HSE06 hybrid DFT run on CsIn2 (Imma, no. 74) finished: V/N = 37.2 A^3/atom
HSE06 hybrid DFT run on PbGeP2 (I-42d, no. 122), constrained to the CdGeP2 lattice finished: DOS within ~0.2 eV of EF = 0.204 states/eV per atom
r2SCAN meta-GGA run on MgHgZn2O4 (P3m1, no. 156) finished: lowest q = 0 optical phonon frequency ν_opt (minus sign if imaginary) = 19.05 cm⁻¹
r2SCAN+D4 run on wurtzite-kesterite Cu2ZnSiS4, -0.75% (001) biaxial strain finished: E_strain = 1.023 meV atom⁻¹, mean biaxial stress (tension positive) = -1.234 GPa
PET-OMat-S (machine-learned potential) run on RuRhZnSn (F-43m, no. 216) finished: V/N = 15.3 A^3/atom
HSE06 hybrid DFT run on Sr2AuP (R-3m, no. 166) finished: theoretical smallest direct gap = 1.112 eV
GGA-PBEsol run on Ru4AlGe3 (Im-3m) finished: compression modulus = 238 GPa
HISS run on RaS2 (C2/c, no. 15) finished: lowest q = 0 optical phonon frequency ν_opt (minus sign if imaginary) = 52.59 cm⁻¹
r2SCAN meta-GGA run on Cs2HOCl (P21/m) finished: mass per unit volume = 3.705 g/cm3, nearest-neighbor distance averaged over all atoms = 2.216 angstrom, lattice constant a = 6.949 angstrom, unit-cell edge length b = 4.715 angstrom, lattice parameter c = 9.159 angstrom, conventional-cell β = 108.1 degrees
SevenNet-0 (machine-learned potential) run on Mg2PbO4 (Fd-3m, no. 227) finished: G_Hill = 40.47 GPa, Hill Young's modulus EH = 108.2 GPa, second-order elastic constant C11 = 137.0 GPa, second-order elastic constant C12 = 96.88 GPa, second-order elastic constant C44 = 64.57 GPa, isotropic Poisson ratio (VRH) = 0.337
HSE06 hybrid DFT run on Fe2AlB2 MAB phase finished: V/N = 9.1 A^3/atom [experimental value: volume = 9.28 Å³/atom (diffraction)]
r2SCAN meta-GGA run on InGa2Al3As4Sb2 (Cm, no. 8), uniaxial strain ε = +3% along [100] finished: longest center-to-vertex distance in the Sb coordination polyhedron = 2.801 angstrom, average transverse strain = -0.737 %
GGA-PBEsol run on Hf2NbV5S12 (P1, no. 1), (001) plane strained biaxially by +3.6%, remaining dimensions unchanged (remark: without LO-TO splitting) finished: top zone-centre optical mode = 420 cm⁻¹
r2SCAN meta-GGA run on InSb (remark: without LO-TO splitting) finished: top zone-centre optical mode = 174 cm⁻¹ [experimental value: highest zone-centre phonon = 184.8 cm⁻¹]
r2SCAN+SOC run on HfTi3P2 (I4mm, no. 107) finished: formation energy per atom = -1.17 eV/atom
GGA-PBEsol run on RuGa2 (Fddd), at 4.5 GPa (remark: doubtful: the gap is so narrow that the bands may be crossed or inverted) finished: theoretical smallest direct gap = 1.025 eV
PBEsol+DMFT run on Ti4BN3 (Pm-3m), on the lattice of Hf4BN3 finished: largest long-lived d-shell local moment in the paramagnetic state = 0.258 μ_B, maximum short-time (τ = 0) d-shell moment = 1.483 μ_B, effective mass enhancement = 1.259
GGA-PBEsol run on SrCd2PbTeSe3 (Pm) finished: θD^el = 160.5 K
HSE06 hybrid DFT run on InNbO4 (I-4m2, no. 119) finished: V/N = 13.8 A^3/atom [experimental value: InNbO4 (P2/c): volume = 11.96 Å³/atom (diffraction)]
GGA-PBEsol run on SrNbP2O8 (C2/m) (remark: doubtful: a missing or small moment may come from starting with too little spin, or none) finished: DOS within ~0.4 eV of EF = 0.468 states/eV per atom
GGA-PBEsol run on Cu3Au3As2 (Fmmm, no. 69) finished: formation energy per atom = 0.55 eV/atom
WC run on Mo2Ge (P4/nmm, no. 129), constrained to the Ti2Ge lattice finished: DOS within ~0.2 eV of EF = 0.838 states/eV per atom
mBEEF run on BaCu2Si (Pmmn) finished: formation energy per atom = -0.26 eV/atom
optPBE-vdW run on InB3P2Sb2 (Cmm2, no. 35) finished: DOS within ~0.2 eV of EF = 0.452 states/eV per atom